Q: What does r²SCAN+rVV10 give for CsSc5Hf2S12 in C2/m, no. 12?
A: The B0 is 37 GPa.

Q: What does r²SCAN give for NaGdCd10O8S4 in P1, no. 1?
A: The signed distance to the hull of all other phases (positive above) is 142 meV per atom.

Q: What does r²SCAN+rVV10 give for NiAl2Te4 in R-3m, no. 166?
A: The max. atomic moment is 1.17 Bohr magnetons, the net magnetization is 0.00 T and the energetic preference for ferromagnetism over the lowest-lying alternative ordering is -81 meV per magnetic atom.

Q: What does r²SCAN+D4 give for Bi3Se4 in R-3m, no. 166?
A: The formation energy is -0.34 eV/atom.
As measured, it has a formation enthalpy of -204.5 kJ/mol (powder, 298 K, EMF of concentration cells).

Task: estimate the r²SCAN result for M-type HoTaO4.
Answer: B0 171 GPa

Q: What does r²SCAN give for WSi in Pnma, no. 62?
A: The crystallographic density Dx is 11.73 g/cm3, the signed distance to the hull of all other phases (positive above) is 114 meV per atom, the cohesive energy per atom is 6.44 eV/atom and the density of states at the Fermi energy is 0.23 per eV per atom.

Task: estimate the HSE06 result for Gd20O23(O2)7 in C2/m, no. 12.
Answer: calculated bandgap energy 4.68 eV

Task: estimate the r²SCAN result for ErZnAl in P63mc.
Answer: volume per atom 19.9 A^3/atom